Computed values

According to PBE, Ni4Zr2Si4Ge [Ibam] has a lattice constant a of 7.471 Å, a lattice constant b of 15.65 Å and a lattice constant c of 5.267 Å. According to PBE, CuWO4 [P-1] (+0.5% uniaxial strain along [010]) has a lattice constant a of 4.848 Å, a lattice constant b of 4.964 Å, a lattice constant c of 6.040 Å, a density of 7.253 g/cm³, a mean distance to the nearest neighbour of 1.869 Å and a shortest distance from O to its first shell of neighbours of 1.794 Å. Experimentally, CuWO4 (triclinic cuproscheelite, P-1) has a = 4.709, b = 5.845, c = 4.884 Å (powder x-ray diffraction, on the paper's own axes). Experimentally, unstrained CuWO4 (P-1) has a density of 7.5 g/cm³ (298 K). According to PBE, Fe3PtPdNi [Amm2] has a lattice constant a of 2.674 Å, a lattice constant b of 7.379 Å, a lattice constant c of 15.96 Å, a density of 11.13 g/cm³, a mean distance to the nearest neighbour of 2.578 Å and a shortest distance from Fe to its first shell of neighbours of 2.529 Å. At the PBE+D3(BJ) level, NbMoSe3Te [P3m1] shows a lattice constant a of 3.393 Å, a lattice constant c of 12.94 Å, a density of 7.123 g/cm³, a mean distance to the nearest neighbour of 2.595 Å, a shortest distance from Te to its first shell of neighbours of 2.778 Å and a longest distance from Te to its first shell of neighbours of 2.778 Å. According to PBEsol, GeSb2Se2Te2 [Imm2, orthorhombic] (at 2 GPa) has a lattice constant a of 5.740 Å, a lattice constant b of 5.819 Å, a lattice constant c of 11.44 Å, a density of 6.340 g/cm³, a mean distance to the nearest neighbour of 2.717 Å and a shortest distance from Sb to its first shell of neighbours of 2.602 Å. At the LDA level, Ti2NiCu [P21/m, monoclinic] (-0.75% uniaxial strain along [001]) shows a lattice constant a of 6.039 Å, a lattice constant b of 3.029 Å, a lattice constant c of 6.434 Å, a density of 6.982 g/cm³, a mean distance to the nearest neighbour of 2.473 Å and a shortest distance from Cu to its first shell of neighbours of 2.484 Å. According to PBE, ZnSnCSe [I212121] (-1.5% uniaxial strain along [010]) has a lattice constant a of 5.282 Å, a lattice constant b of 5.246 Å, a lattice constant c of 11.44 Å, a density of 5.763 g/cm³, a mean distance to the nearest neighbour of 2.231 Å and a shortest distance from C to its first shell of neighbours of 2.055 Å. According to PBE, LuGa3 [Pm-3m, cubic] (+3% uniaxial strain along [111]) has a lattice constant a of 4.238 Å, a density of 8.387 g/cm³, a mean distance to the nearest neighbour of 2.960 Å, a shortest distance from Ga to its first shell of neighbours of 2.960 Å, a longest distance from Ga to its first shell of neighbours of 3.033 Å and a mean transverse strain of -0.684 %. In the lab, unstrained LuGa3 (Cu3Au type, Pm-3m) shows a = 4.19 Å. At the PBEsol level, Co4Pd3Ni [Amm2, orthorhombic] (-2% biaxial strain in the (001) plane) shows a lattice constant a of 2.556 Å, a lattice constant b of 14.06 Å, a lattice constant c of 5.291 Å, a density of 10.72 g/cm³, a mean distance to the nearest neighbour of 2.474 Å and a shortest distance from Pd to its first shell of neighbours of 2.457 Å. According to PBEsol, Mo3CrN4 [C2/m, monoclinic] (at 15 GPa) has a lattice constant a of 4.787 Å, a lattice constant b of 2.760 Å, a lattice constant c of 10.90 Å, a density of 9.126 g/cm³, a mean distance to the nearest neighbour of 2.081 Å and a shortest distance from Mo to its first shell of neighbours of 2.127 Å. According to PBE+D3(BJ), Pt3S2Se4 [P3m1, trigonal] (+1.5% biaxial strain in the (0001) plane) has a lattice constant a of 3.764 Å, a lattice constant c of 13.96 Å, a density of 9.358 g/cm³, a mean distance to the nearest neighbour of 2.490 Å, a shortest distance from Se to its first shell of neighbours of 2.513 Å and a longest distance from Se to its first shell of neighbours of 2.524 Å. At the r2SCAN level, Cs2TeBrF6 [Fm-3m, cubic] shows a lattice constant a of 9.958 Å, a density of 3.951 g/cm³ and a mean distance to the nearest neighbour of 2.412 Å. According to PBEsol, Ge3N4 [I-43d, cubic] has a lattice constant a of 6.812 Å, a density of 5.755 g/cm³ and a mean distance to the nearest neighbour of 1.849 Å. Experimentally, Ge3N4 (hexagonal) has a density of 5.25 g/cm³ (powder, 298 K). At the PBEsol level, Cu3TaAs2I2 [Cmm2] (at 1.5 GPa) shows a lattice constant a of 8.037 Å, a lattice constant b of 8.011 Å, a lattice constant c of 5.728 Å, a density of 6.980 g/cm³, a mean distance to the nearest neighbour of 2.439 Å and a shortest distance from As to its first shell of neighbours of 2.366 Å. At the PBE level, PrNiB4 [I4/mmm, tetragonal] shows a lattice constant a of 7.708 Å and a lattice constant c of 8.662 Å. As measured, PrNiB4 (I4/mmm) has a = 7.683, c = 8.67 Å (298 K). At the PBE+D3(BJ) level, NiO2 [I4/m, tetragonal] shows a lattice constant a of 9.491 Å, a lattice constant c of 2.847 Å, a density of 4.699 g/cm³, a mean distance to the nearest neighbour of 1.859 Å and a shortest distance from Ni to another atom of 1.841 Å. According to PBE+D3(BJ), CaSnO2I2 [P4mm, tetragonal] (at 2 GPa) has a lattice constant a of 3.807 Å, a lattice constant c of 8.811 Å, a density of 5.780 g/cm³, a mean distance to the nearest neighbour of 2.539 Å and a mean distance from the Sn site to its 4 nearest neighbours of 2.105 Å. At the PBEsol level, GeSiCSn [R3m, rhombohedral] (-1% uniaxial strain along [0001]) shows a lattice constant a of 3.731 Å, a lattice constant c of 18.18 Å, a density of 5.262 g/cm³, a mean distance to the nearest neighbour of 2.089 Å, a shortest distance from Si to its first shell of neighbours of 1.883 Å and a longest distance from Si to its first shell of neighbours of 1.883 Å. At the PBEsol level, In3GaP4 [R3m, rhombohedral] (-0.8% biaxial strain in the (0001) plane) shows a lattice constant a of 4.047 Å, a lattice constant c of 40.25 Å, a density of 4.694 g/cm³, a mean distance to the nearest neighbour of 2.462 Å, a shortest distance from P to its first shell of neighbours of 2.352 Å and a longest distance from P to its first shell of neighbours of 2.547 Å. At the PBEsol level, PbFCl-type SrFBr shows a lattice constant a of 4.185 Å, a lattice constant c of 7.288 Å, a density of 4.854 g/cm³, a mean distance to the nearest neighbour of 2.730 Å, a shortest distance from F to its first shell of neighbours of 2.495 Å and a longest distance from F to its first shell of neighbours of 2.495 Å. Measurements on it find a = 4.218, c = 7.337 Å (PbFCl type). At the PBEsol level, Ti2Hf3Nb2C7 [Imm2, orthorhombic] (+1.5% biaxial strain in the (001) plane) shows a lattice constant a of 3.214 Å, a lattice constant b of 4.549 Å, a lattice constant c of 21.95 Å, a density of 9.325 g/cm³, a mean distance to the nearest neighbour of 2.230 Å and a shortest distance from C to its first shell of neighbours of 2.176 Å. At the PBEsol level, NiZnSn2 [P-3m1] (-0.5% biaxial strain in the (11-20) plane) shows a lattice constant a of 4.153 Å, a lattice constant c of 4.953 Å, a density of 8.073 g/cm³, a mean distance to the nearest neighbour of 2.546 Å, a shortest distance from Zn to its first shell of neighbours of 2.477 Å and a longest distance from Zn to its first shell of neighbours of 2.803 Å. At the r2SCAN level, MoZrS4 [Cmmm, orthorhombic] (at 1 GPa) shows a lattice constant a of 8.473 Å, a lattice constant b of 8.554 Å, a lattice constant c of 3.442 Å, a density of 4.198 g/cm³, a mean distance to the nearest neighbour of 2.424 Å and a shortest distance from Mo to its first shell of neighbours of 2.391 Å. At the PBE level, PbGe7 [P3m1, trigonal] (+1.2% uniaxial strain along [1-100]) shows a lattice constant a of 4.202 Å, a lattice constant c of 13.86 Å, a density of 5.651 g/cm³, a mean distance to the nearest neighbour of 2.537 Å, a shortest distance from Pb to its first shell of neighbours of 2.688 Å and a longest distance from Pb to its first shell of neighbours of 2.765 Å.